Calculations on InGa2N3 (I-4m2) with PBE yield a calculated smallest direct gap of 0.787 eV.

Calculations on WGeO4 (F-43m) (at 1.5 GPa) with HSE06 yield a calculated smallest direct gap of 3.933 eV.

Calculations on KScMo2O8 (P-3m1) (at 1.5 GPa) with PBE yield a calculated smallest direct gap of 3.622 eV.

With HSE06@PBE, we obtain for Ge$_{3}$SiO$_{8}$ (C2) (+2% equibiaxial strain in (001)) a calculated smallest direct gap of 5.735 eV.

Calculations on GeSiO$_{4}$ (P-42$_{1}$m) (+1.5% strain applied along the [001] axis) with LAK yield a calculated smallest direct gap of 3.966 eV.

Calculations on GeSi3O8 (Immm) (+1.5% biaxial strain in the (001) plane, other dimensions held) with r2SCAN yield a calculated smallest direct gap of 4.256 eV.

Calculations on fluorite MgF$_{2}$ (Fm-3m) (-3% axial strain along [110] at fixed cross-section) with PBE0@PBE yield a calculated smallest direct gap of 9.942 eV. In experiments on unstrained MgF2 (P42/mnm), the optical gap is 11.8 eV (single crystal).

With rev-vdW-DF2, we obtain for ScGe$_{2}$SbTe$_{5}$ (P3m1) (+3% equibiaxial strain in (0001)) a calculated smallest direct gap of 0.364 eV.

Calculations on brookite (TiO$_{2}$) with GFN1-xTB (tight binding) yield a calculated smallest direct gap of 2.122 eV. In the lab, it shows a band gap of 3.2 eV (brookite, direct).

With PBE0, we obtain for Cd$_{3}$Se$_{2}$Te (P3m1) a calculated smallest direct gap of 1.325 eV.

With r2SCAN, we obtain for SnGeTe$_{2}$ (Pmn2$_{1}$) a calculated smallest direct gap of 0.502 eV.

Calculations on Ge5Si3 (Pmm2) (+1.5% uniaxial strain along [100]) with GFN1-xTB (tight binding) yield a calculated smallest direct gap of 0.298 eV.

Calculations on Ge$_{3}$Si (P-6m2) with r2SCAN+rVV10 yield a calculated smallest direct gap of 0.570 eV.

With LAK, we obtain for Si$_{2}$GeSn (P-4m2) (-1.5% equibiaxial strain in (001)) a calculated smallest direct gap of 0.891 eV.

Calculations on BaSrScNbO$_{6}$ (P4/nmm) (-2.4% strain applied along the [110] axis) with PBE yield a calculated smallest direct gap of 0.699 eV.

Calculations on ScHO$_{2}$ (Cmc2$_{1}$) (at 6 gigapascals) with HSE06 yield a calculated smallest direct gap of 6.258 eV.

Calculations on α-cristobalite SiO2 (P41212) (+2% biaxial strain in the (110) plane) with GLLB-SC yield a calculated smallest direct gap of 10.00 eV. In experiments on unstrained SiO2 (P42/mnm), the optical gap is 8.75 eV (single crystal, 290 K, optical absorption threshold).

With revPBE, we obtain for a two-dimensional crystal of SnSb$_{2}$S$_{2}$Te$_{2}$ (+2% equibiaxial in-plane strain) a calculated smallest direct gap of 0.431 eV.

With HSE06, we obtain for SiGe (P3m1) a calculated smallest direct gap of 0.972 eV.

Calculations on wurtzite GaN (P6$_{3}$mc) (at 7.5 gigapascals) with GW (G₀W₀@PBE) yield a calculated smallest direct gap of 3.174 eV. Experimentally, GaN (wurtzite, P63mc) at ambient pressure has a band gap of 3.39 eV (298 K).

Calculations on GeSi$_{2}$N$_{4}$ (Pm) with PBEsol0 yield a calculated smallest direct gap of 5.817 eV.

Calculations on CsRbSr$_{2}$I$_{6}$ (cesium rubidium strontium iodide) (P4/mmm) with HSE06 yield a calculated smallest direct gap of 4.764 eV.

With HSE06@PBE, we obtain for antifluorite Li2S (Fm-3m) a calculated smallest direct gap of 5.255 eV.

With PBEsol, we obtain for YAl$_{2}$N$_{3}$ (yttrium aluminum nitride) (Cm) a calculated smallest direct gap of 2.635 eV.

With HSE06@PBE, we obtain for PbSnO$_{3}$ (lead tin oxide) (Pm-3m) (at 10 gigapascals) a calculated smallest direct gap of 4.128 eV. Experimentally, PbSnO3 (Fd-3m) at ambient pressure has a band gap of 2.8 eV (powder, UV-vis diffuse reflectance).

Calculations on Al<sub>4</sub>S<sub>2</sub>SeTe (P3m1) ((0001) biaxial strain, ε = +0.5%) with HSE06 yield a calculated smallest direct gap of 1.945 eV.

With HSE06, we obtain for Al$_{2}$NP (P3m1) ((0001) biaxial strain, ε$_{∥}$ = +2.4%, ε$_{⊥}$ = 0) a calculated smallest direct gap of 0.299 eV.

Calculations on CaZnSeTe (P3m1) with GW (G₀W₀@PBE) yield a calculated smallest direct gap of 2.471 eV.

Calculations on In$_{3}$GaSe$_{3}$S (P3m1) ((0001) biaxial strain, ε$_{∥}$ = +1%, ε$_{⊥}$ = 0) with HSE06 yield a calculated smallest direct gap of 1.078 eV.

With MS2, we obtain for BN (P6$_{3}$/mmc) a calculated smallest direct gap of 5.695 eV. Experiment gives BN (hexagonal (h-BN), P63/mmc) a smallest direct gap of 6.45 eV (film, doped, 300 K, photocurrent excitation spectroscopy).

With vdW-DF, we obtain for HfWO$_{5}$ (hafnium tungsten oxide) (I4mm) a calculated smallest direct gap of 1.519 eV.

Calculations on Ge$_{2}$ZrTiO$_{6}$ (I4mm) with revTPSS yield a calculated smallest direct gap of 2.478 eV.